Computed values

| formula | symmetry | functional | result | measured |
|---|---|---|---|---|
| SbPO4 | P2_1/m | PBEsol, harmonic | lowest Γ-point optical phonon frequency (PBEsol, negative if imaginary) 73 cm⁻¹; highest Γ-point phonon frequency without LO-TO splitting (PBEsol) 1064 cm⁻¹; lowest cell-doubling zone-boundary phonon frequency from PBEsol (imaginary frequencies given as negative) 21 cm⁻¹; largest imaginary phonon frequency from PBEsol (shown as negative, 0 if none) 0 cm⁻¹; maximum phonon frequency (PBEsol) 1155 cm⁻¹; PBEsol mean phonon frequency ⟨ω⟩ 439 cm⁻¹ | highest zone-centre phonon = 1053 cm⁻¹ (monoclinic layered, powder, 300 K, Raman scattering) |
| Hf5Al3N | P6_3/mcm | PBEsol, harmonic | lowest Γ-point optical phonon frequency (PBEsol, negative if imaginary) -15 cm⁻¹; highest Γ-point phonon frequency without LO-TO splitting (PBEsol) 588 cm⁻¹; lowest cell-doubling zone-boundary phonon frequency from PBEsol (imaginary frequencies given as negative) 18 cm⁻¹; largest imaginary phonon frequency from PBEsol (shown as negative, 0 if none) -15 cm⁻¹; maximum phonon frequency (PBEsol) 588 cm⁻¹ | - |
| Sc8Te | I4/mmm | PBEsol, harmonic | lowest Γ-point optical phonon frequency (PBEsol, negative if imaginary) 90 cm⁻¹; highest Γ-point phonon frequency without LO-TO splitting (PBEsol) 209 cm⁻¹; lowest cell-doubling zone-boundary phonon frequency from PBEsol (imaginary frequencies given as negative) 64 cm⁻¹; largest imaginary phonon frequency from PBEsol (shown as negative, 0 if none) 0 cm⁻¹; maximum phonon frequency (PBEsol) 229 cm⁻¹; PBEsol mean phonon frequency ⟨ω⟩ 150 cm⁻¹ | - |
| zinc-blende GeSi | F-43m | PBEsol, harmonic | lowest Γ-point optical phonon frequency (PBEsol, negative if imaginary) 406 cm⁻¹; highest Γ-point phonon frequency without LO-TO splitting (PBEsol) 406 cm⁻¹; lowest cell-doubling zone-boundary phonon frequency from PBEsol (imaginary frequencies given as negative) 75 cm⁻¹; largest imaginary phonon frequency from PBEsol (shown as negative, 0 if none) 0 cm⁻¹; maximum phonon frequency (PBEsol) 407 cm⁻¹; PBEsol mean phonon frequency ⟨ω⟩ 256 cm⁻¹ | Si0.5Ge0.5 (diamond-type random alloy, Fd-3m): highest zone-centre phonon = 490 cm⁻¹ (film, 300 K, Raman scattering) |
| Ti3SnC | Pm-3m | PBEsol, harmonic | lowest Γ-point optical phonon frequency (PBEsol, negative if imaginary) 170 cm⁻¹; highest Γ-point phonon frequency without LO-TO splitting (PBEsol) 640 cm⁻¹; lowest cell-doubling zone-boundary phonon frequency from PBEsol (imaginary frequencies given as negative) -85 cm⁻¹; largest imaginary phonon frequency from PBEsol (shown as negative, 0 if none) -85 cm⁻¹; maximum phonon frequency (PBEsol) 643 cm⁻¹ | - |